compound  space group  system  method  remark  result  observed
HfTiTaB$_{6}$  P6mm  -  DFT (r2SCAN)  -  net magnetic moment 0.0 μB/atom  -
TaMoN  P4/nmm  -  DFT (r2SCAN)  -  shear modulus 183 GPa; Young's modulus 462 GPa  -
Cs2BeHfO4  I-4  -  DFT (r2SCAN)  -  formation energy -2.7 eV/atom  -
PbZn$_{2}$SnO$_{6}$  R3  -  hybrid DFT (HSE06)  -  computed band gap 2.2 eV  -
BaFe(SO$_{4}$)$_{2}$  P-1  -  r2SCAN+U  the magnetic order is undecided  largest atomic moment 3.49 μB; magnetisation 0.00 T; lead of parallel spins over the best other order 0.0 meV per magnetic atom  -
Cr$_{2}$OCl$_{2}$  C2/m  -  r2SCAN+rVV10  -  volume 17 Å³/atom  -
Sr$_{2}$Pd$_{2}$Ge  Fdd2  -  DFT (r2SCAN)  -  formation energy -0.8 eV/atom  -
MgAl$_{2}$S$_{4}$  R-3m  -  r2SCAN+rVV10  -  volume 20 Å³/atom  MgAl2S4 (Pnma): volume = 19.10 Å³/atom (diffraction)
Fr$_{2}$HfI$_{6}$  Fm-3m  -  r2SCAN+rVV10  -  formation energy -1.4 eV/atom  -
NiTcO$_{3}$  R3c  -  hybrid DFT (HSE06)  -  computed least direct gap 2.87 eV; density 6.56 g/cm³  -
MgZn2N2  P-3m1  -  hybrid DFT (HSE06)  -  computed band gap 1.4 eV  -
NSF  Cm  -  r2SCAN+D4  -  net magnetic moment 0.0 μB/atom  -
Sr$_{3}$CdCl$_{8}$  R-3m  -  vdW-DF3-opt2  -  computed band gap 3.0 eV  -
NaMnAsO4  Pc  element: Na  r2SCAN+U  -  mean binding energy of the Na 3.76 eV per atom; mean voltage for removing all the Na 3.76 V; swelling with the Na, against the emptied crystal 25.0 %; energy above rivals with all the Na removed 144 meV per atom; energy above rivals once emptied of Na 144 meV per atom  -
Lu$_{2}$BiO$_{2}$  I4/mmm  -  DFT (r2SCAN)  -  formation energy -2.9 eV/atom  -
VMn$_{2}$H$_{2}$  C2/m  -  DFT (r2SCAN)  -  density 5.94 g/cm³; energy above competing phases 37 meV/atom; cohesive energy 3.29 eV/atom; states at Fermi level 0.38 per eV per atom  -
SrEu(CO$_{3}$)$_{2}$  Pm  -  hybrid DFT (HSE06)  -  band gap by HSE06 3.06 eV  -
orthorhombic MgMnVTe3  Pmmn  -  DFT (r2SCAN)  -  computed least direct gap 1.29 eV  -
ScAg$_{3}$  Pm-3m  treated as non-magnetic  DFT (r2SCAN)  -  volume 19 Å³/atom  -
Tl$_{2}$CoVCl$_{6}$  Fm-3m  -  r2SCAN+U  -  computed band gap 1.2 eV  -
MgWO$_{4}$  F-43m  -  DFT-PBE  -  volume 27 Å³/atom  MgWO4 (P2/c): volume = 11.00 Å³/atom (diffraction)
alpha-LiAlSi$_{2}$O$_{6}$  -  -  DFT (r2SCAN)  -  net magnetic moment 0.0 μB/atom  -
LuBe$_{2}$  Fd-3m  -  DFT (r2SCAN)  -  bulk modulus 83 GPa  -
MnV$_{2}$O$_{6}$  I4/mmm  -  PBE+U  -  formation energy -2.4 eV/atom  MnV2O6 (C2/m): formation enthalpy = -477.9 kcal/mol (powder, 298.15 K, from the elements, solution calorimetry)